{"compound": "Ta2O5", "space_group": "Cm", "method": "LAK", "harmonic mean of the directional hole effective masses [m₀]": 2.312}
{"compound": "chromium germanium telluride", "system": "2D form, biaxial strain ε∥ = +2.4%", "method": "DFT (r2SCAN)", "highest spin magnetic moment among all atomic sites [μB]": 3.001}
{"compound": "In2AlN2P", "space_group": "Pm", "method": "PET-OMat-S (machine-learned potential)", "remark": "without LO-TO splitting", "ω_max(Γ) [1/cm]": 602}
{"compound": "CuPt-ordered In2PAs", "space_group": "R3m", "system": "+0.5% uniaxial strain along [0001]", "method": "DFT (PBEsol)", "unit-cell parameter a [Å]": 4.226, "unit cell dimension c [Å]": 20.84, "density [g/cm^3]": 5.185, "average nearest-neighbor distance [Å]": 2.574, "minimum first-shell distance around P [Å]": 2.554, "longest P–X distance (X = first-shell neighbor) [Å]": 2.574}
{"compound": "chalcopyrite cadmium silicon arsenide", "method": "SevenNet-l3i5+D3(BJ) (machine-learned potential)", "heat of formation [eV atom⁻¹]": -0.09, "lab value": "formation enthalpy -74.5 kJ/mol"}
{"compound": "double perovskite Cs2AgInBr6", "space_group": "Fm-3m", "method": "HSEsol", "theoretical energy gap [eV]": 1.21, "lab value": "optical gap 2.36 eV (powder, diffuse reflectance)"}
{"compound": "W2Mo2SeTe7", "space_group": "Pm", "method": "rev-vdW-DF2", "remark": "doubtful: it includes the strain energy of another functional's geometry", "heat of formation [eV atom⁻¹]": -0.17}
{"compound": "NbVN2", "space_group": "P3m1", "method": "DFT (PBE)", "remark": "without LO-TO splitting", "ω_max(Γ) [1/cm]": 621}
{"compound": "boron nitride", "space_group": "Fmm2", "method": "DFT-LDA", "volume [Å^3/atom]": 8.6, "lab value": "BN (F-43m): volume 5.91 Å³/atom (diffraction)"}
{"compound": "Pt2NiAg2Cu7", "space_group": "Pmm2", "method": "RPBE", "remark": "doubtful: it includes the strain energy of another functional's geometry", "heat of formation [eV atom⁻¹]": 0.09}
{"compound": "HfTiN2", "space_group": "C2", "method": "PET-OMat-S (machine-learned potential)", "heat of formation [eV atom⁻¹]": -1.79}
{"compound": "CdCoO2", "space_group": "Pmc21", "system": "FM state", "method": "DFT (PBEsol)", "heat of formation [eV atom⁻¹]": -0.77}
{"compound": "diniobium carbide", "space_group": "P-3m1", "system": "-1.5% [11-20] uniaxial strain", "method": "DFT (PBE)", "avg. transverse strain εT [%]": 0.428}
{"compound": "MgInAlO4", "space_group": "Imma", "system": "+2% [001] uniaxial strain", "method": "DFT (PBEsol)", "conduction-band effective mass [m₀]": 0.30}
{"compound": "Cs4HgCdTe2", "space_group": "R-3m", "method": "DFT (PBE)", "conduction-band effective mass [m₀]": 0.33}
{"compound": "PtPd3Ni2Si3", "space_group": "Amm2", "system": "+2% [100] uniaxial strain", "method": "MS2", "mean density of states in a window of roughly ±0.2 eV centred on EF [states/eV per atom]": 0.215}
{"compound": "C3Si5", "space_group": "P3m1", "method": "DFT (PBEsol)", "density [g/cm^3]": 2.965, "average nearest-neighbor distance [Å]": 1.887, "unit-cell parameter a [Å]": 3.151, "unit cell dimension c [Å]": 11.49, "average of the 4 shortest interatomic distances from the C site [Å]": 1.878}
{"compound": "Ni2Al5", "space_group": "P63/mmc", "method": "SevenNet-l3i5 (machine-learned potential)", "volume [Å^3/atom]": 14.2}
{"compound": "Bi5SbSeTe8", "system": "2D form, uniaxial ε = +1.5% along the shortest lattice translation", "method": "MACE-MPA-0 (machine-learned potential)", "total energy per atom referenced to zero strain [meV/atom]": 1.044, "σ2D (uniaxial, tensile positive) [N/m]": 0.670}
{"compound": "CoPd", "space_group": "R-3m", "system": "-1.5% biaxial strain parallel to (10-10)", "method": "EAM (force field)", "volume [Å^3/atom]": 13.0}
{"compound": "beta-nickel monoaluminide", "system": "under 12 GPa pressure", "method": "EAM (force field)", "volume [Å^3/atom]": 10.6, "lab value": "NiAl (Pm-3m) at ambient pressure: volume 11.96 Å³/atom (diffraction)"}
{"compound": "L12 TiPd3", "method": "WC", "mean magnitude of the group velocity on the Fermi surface [10⁵ m/s]": 2.542}
{"compound": "NaLaRu2O6", "space_group": "P4/mmm", "method": "MACE-MPA-0 (machine-learned potential)", "Voigt–Reuss–Hill shear modulus [GPa]": 47.36, "isotropic Young's modulus in the Voigt–Reuss–Hill (VRH) scheme [GPa]": 130.2, "elastic stiffness constant C11 [GPa]": 235.4, "elastic stiffness constant C12 [GPa]": 126.6, "elastic stiffness constant C13 [GPa]": 141.2, "elastic stiffness constant C33 [GPa]": 268.2}
{"compound": "Ga3PAs2", "space_group": "Cc", "system": "+1.5% biaxial strain parallel to (010)", "method": "DFT (PBEsol)", "harmonic mean of the directional hole effective masses [m₀]": 0.104, "total energy per atom referenced to zero strain [meV/atom]": 4.585, "mean in-plane normal stress in the tension-positive convention [GPa]": 2.339}